DFT results

GW (G0W0@PBE) run on trigonal Al2InGaO6 (P-3m1) finished: computed electronic band gap = 4.56 eV
HSE03 run on Bi2Te3 (R-3m), -1% biaxial strain in the (0001) plane finished: computed electronic band gap = 0.51 eV; vs observed: unstrained Bi2Te3 (trigonal, R-3m): band gap 0.13 eV
HSE06@PBE run on Ge2SSe, two-dimensional structure, -2% biaxial strain in its plane finished: computed electronic band gap = 1.13 eV
GGA-PBEsol run on trigonal Zn2STe (P3m1) finished: computed electronic band gap = 0.25 eV; vs observed: ZnS0.5Te0.5 (alloy): band gap 2.36 eV
PBE0 run on hexagonal MgS (P6_3mc) finished: computed electronic band gap = 5.11 eV
GGA-PBEsol run on Bi2InSbS6, sheet finished: computed electronic band gap = 0.95 eV
HSEsol run on rhombohedral Al2AsSb (R3m) finished: computed electronic band gap = 1.00 eV
PBEsol+D3(BJ) run on orthorhombic GaMg2AgS4 (Pmn2_1) finished: computed electronic band gap = 2.17 eV
B3LYP run on hexagonal MoWS2Se2 (P-6m2), +1% uniaxial strain along [1-100], other dimensions held finished: computed electronic band gap = 1.28 eV; vs observed: MoWS2Se2 (alloy, P63/mmc): optical gap 1.74 eV (nanostructure, UV-Vis absorbance)
GW (G0W0@PBE) run on cubic SrHF (F-43m) finished: computed electronic band gap = 7.50 eV
LDA run on cubic GeTe (Fm-3m) (remark: doubtful: the gap is so narrow that the bands may be crossed or inverted) finished: computed electronic band gap = 0.06 eV; vs observed: GeTe (distorted rock salt, R3m): band gap 0.6 eV
GGA-PBEsol run on rhombohedral LuGa3O6 (R3) finished: computed electronic band gap = 2.49 eV